When Sr2Pb2SiGe (Pmn21) is calculated with MACE-MPA-0 (machine-learned potential), the formation energy is -0.29 eV atom⁻¹.

When MgNi$_{2}$As (Cmcm) is calculated with PET-OMat-S (machine-learned potential), the V/N is 14.1 A^3/atom.

We ran vdW-DF2 on the TiCoSi(010) surface (P2$_{1}$/m) (thickness t = 5.5 Å) and found that its work function is 4.34 eV.

We ran HSE12 on a Ga substitutional on Si (next to 3 Si and 6 Y) in Y$_{3}$Si$_{4}$ (Cmcm) (dopant: Ga, 12.5%) and found that its density of states within about 0.4 eV of the Fermi energy is 0.324 states/eV per atom.

When C40 TaSi2 (P6422) is calculated with DFT-PBEsol, the density of states within about 0.4 eV of the Fermi energy is 0.301 states/eV per atom.

When neutral antisite Pt on the S sublattice (site 2 of 4) in NbSnPt$_{2}$S$_{8}$ (C2/m) (24-atom host supercell) is calculated with optB88-vdW (remark: doubtful: the average over energy may be far from the value at the Fermi level itself, and can even change the other way), the density of states within about 0.4 eV of the Fermi energy is 0.216 states/eV per atom.

We ran DFT (r2SCAN) on neutral antisite Ir on the Np sublattice in NpIr$_{2}$Si$_{2}$ (P4/nmm) (40-atom host supercell) (remark: not the ground state) and found that its density of states within about 0.4 eV of the Fermi energy is 0.714 states/eV per atom, its spin polarisation of the electronic states near the Fermi level is 42.13 %, its total magnetization of the cell is 26.25 μB and its largest on-site spin moment is 3.651 μB.

We ran hybrid DFT (HSE06) on a neutral Se-on-S antisite in Be2Zn4SSe5 (P3m1) (48-atom cell, from the pure elements) and found that its formation energy E$_{f}$ is 0.34 eV.

When the neutral N vacancy in MnFe$_{2}$ZnN (P4/mmm) (supercell size: 30 atoms, reference: pure elements) is calculated with DFT-PBEsol, the formation energy E$_{f}$ is 1.66 eV.

We ran HISS on the pyroxene-type BiGaO$_{3}$(001) surface (thickness t = 5.0 Å) and found that its electron affinity (EA) is 2.18 eV.

We ran AM05 on MgVO$_{2}$ (I4$_{1}$/amd) and found that its calculated ε(lowest unoccupied) − ε(highest occupied) is 0.000 eV.

We ran rev-vdW-DF2 on lead selenide (Immm) and found that its V/N is 29.4 A^3/atom. In the lab, PbSe (Fm-3m) shows a volume of 28.45 Å³/atom (120 K, diffraction).

When the TiCu$_{2}$Al(110) surface (Fm$\bar{3}$m) (thickness t = 4.2 Å) is calculated with r2SCAN+D3(BJ), the work function is 4.37 eV.

We ran MACE-MPA-0 (machine-learned potential) on a neutral S vacancy (site 5 of 5) in Sn3PtS5Te3 (Cm) (24-atom cell, from the pure elements) (remark: doubtful: it includes the strain energy of another functional's geometry) and found that its formation energy E$_{f}$ is 0.72 eV.

When neutral antisite Cu on the Pt sublattice in BaPt$_{3}$Cu$_{2}$ (P6/mmm) (supercell size: 36 atoms, reference: pure elements) is calculated with vdW-DF2 (remark: doubtful: it includes the strain energy of another functional's geometry), the formation energy E$_{f}$ is 0.22 eV.

When the RuIr$_{2}$Co$_{2}$(10$\bar{1}$0) surface (P$\bar{3}$m1) (thickness t = 4.6 Å) is calculated with DFT (LDA), the net spin moment is 0.69 μB per atom.